Computed values

GeRe₂Si (space group P2₁), (100) surface plane, thickness t = 4.8 Å by GGA-PBE (remark: doubtful: it includes the strain energy of another functional's geometry) => surface energy 1.5 J/m2
ScZrCo4 (space group F-43m), neutral Co vacancy, 24-atom cell by DFT-LDA => density of states within about 0.4 eV of the Fermi level 1.232 states/eV per atom
HfN₄Ti₃ (space group C2/m) by optB88-vdW => volume 10 Å³/atom
C₅Si₄Sn (space group P3m1), Hᵢ× defect, 40-atom supercell, referenced to the pure elements by r²SCAN => defect formation energy 2.2 eV
orthorhombic GeS (space group Pnma) by rev-vdW-DF2 => density 4.176 g/cm³, mean distance to the nearest neighbour 2.461 Å, lattice constant a 10.56 Å, lattice constant b 3.685 Å, lattice constant c 4.277 Å, mean distance from S to its 3 nearest neighbours 2.465 Å; vs experiment: density = 4.24 g/cm³ (single crystal, 298 K), a = 10.47, b = 3.64, c = 4.3 Å (295 K, on the paper's own axes)
rocksalt CTi (space group Fm3̄m), (110) surface plane, thickness t = 9.2 Å by GGA-PBE => surface energy 3.6 J/m2; vs experiment: CTi (Fm-3m): mean surface energy = 1.19 J/m² (polycrystal)
CN₄Nb₄W (space group P3m1), P_{N} defect (site 2 of 4), site fraction 1/16 by GGA-PBEsol => substitution energy 3.0 eV
C₃GeSn₄ (space group R3m), (112̄0) surface plane, thickness t = 5.7 Å by r²SCAN (remark: doubtful) => density of states within about 0.2 eV of the Fermi level 0.172 states/eV per atom
GeO₈Si₃ (space group Cmmm) by GGA-PBE => lattice constant a 6.047 Å, lattice constant b 6.099 Å, lattice constant c 5.500 Å
CuGe₂PdSi₂ (space group R3m), In_{Si} defect (10-fold site), site fraction 1/8 by r²SCAN => density of states within about 0.4 eV of the Fermi level 0.305 states/eV per atom
Ag₂BaS₄Sn (space group I222), (010) surface plane, thickness t = 3.6 Å by DFT-LDA (remark: doubtful: it includes the strain energy of another functional's geometry) => surface energy 0.4 J/m2
ZrTi2SnS8 (space group P2) by DFT-LDA (remark: doubtful: it includes the strain energy of another functional's geometry) => energy of formation -1.3 eV/atom
BrPPt₂ (space group R3m), atomically thin sheet, 1-layer by PBE+D3(BJ) => energy of formation -0.1 eV/atom
TaNbC2 (space group R-3m), neutral Nb vacancy, 28-atom cell, from the pure elements by PET-MAD-S 1.6 (machine-learned potential) => defect formation energy 4.0 eV
In2Ga5P7 (space group Imm2), neutral In vacancy, 28-atom cell by PBEsol+D3(BJ) => calculated gap between filled and empty levels 0.000 eV
α-Ga2O3 (space group R-3c), (0001) surface, 9.0 Å film by HSE06@PBE => calculated smallest direct gap 4.675 eV; vs experiment: bulk Ga2O3 (α (corundum), R-3c): smallest direct gap = 5.3 eV